Calculated properties

Formula; Symmetry; Theory; Remark; Pugh ratio (K/G); P-wave velocity VP [km/s]; Transverse sound velocity [km/s]; Debye-averaged speed of sound [km/s]; Debye temperature [K]; Minimum lattice thermal conductivity [W m-1 K-1]; measured
Sr-Ni-Al compound SrNi2Al3; Cmcm; DFT (r2SCAN); metallic, and in good metals electrons carry most of the heat; 1.73; 5.93; 3.39; 3.76; 434; 1.1; -
Ti-Ru-Ir compound Ti4RuIr3; Fmmm; DFT (r2SCAN); metallic, and in good metals electrons carry most of the heat; 2.66; 5.41; 2.71; 3.04; 369; 1.0; -
calcium yttrium silver telluride Ca2YAgTe4; P2/m; r2SCAN+rVV10; -; 2.01; 3.86; 2.11; 2.35; 225; 0.46; -
Tl2ScSbTe4; P2/m; r2SCAN+rVV10; -; 1.72; 3.11; 1.78; 1.98; 185; 0.37; -
Ta-Nb-Mo compound TaNbMo; Fmm2; DFT (r2SCAN); metallic, and in good metals electrons carry most of the heat; 3.33; 4.96; 2.30; 2.59; 299; 0.80; -
Ti3Ta3N; Fd-3m; DFT (r2SCAN); metallic, and in good metals electrons carry most of the heat; 3.31; 4.76; 2.21; 2.49; 296; 0.82; -
strontium titanium oxide Sr2Ti6O13; C2/m; r2SCAN+U; -; 2.16; 7.12; 3.81; 4.26; 547; 1.5; -
CoCrGeO6; P4_2nm; r2SCAN+U; -; 2.00; 8.63; 4.73; 5.27; 752; 2.3; -
Ni-Cu compound NiCu3; Pmmn; DFT (r2SCAN); metallic, and in good metals electrons carry most of the heat; 2.91; 5.30; 2.57; 2.89; 386; 1.2; -
Y-Ga compound Y3Ga8; C2/m; DFT (r2SCAN); metallic, and in good metals electrons carry most of the heat; 1.46; 4.97; 2.98; 3.29; 362; 0.83; -
FeSi64; P-43m; DFT (r2SCAN); -; 1.45; 8.86; 5.31; 5.87; 646; 1.5; -
2H-tantalum disulphide; P6_3/mmc; r2SCAN+rVV10; -; 1.54; 3.79; 2.24; 2.48; 274; 0.64; Debye temperature = 250 K (calorimetric, low-temperature heat capacity)
scandium iridium tin silicide Sc2Ir5SnSi2; P4/mbm; DFT (r2SCAN); metallic, and in good metals electrons carry most of the heat; 1.95; 5.31; 2.93; 3.26; 388; 0.99; -
zinc indium aluminum oxide ZnInAlO4; Cmcm; DFT (r2SCAN); -; 2.52; 6.93; 3.53; 3.96; 522; 1.5; -
chopinite tribasic magnesium phosphate; P2_1/c; DFT (r2SCAN); -; 1.55; 7.53; 4.43; 4.91; 658; 1.8; -
V-Mo-Al compound V3Mo3Al2; R32; DFT (r2SCAN); metallic, and in good metals electrons carry most of the heat; 2.15; 6.77; 3.63; 4.05; 496; 1.3; -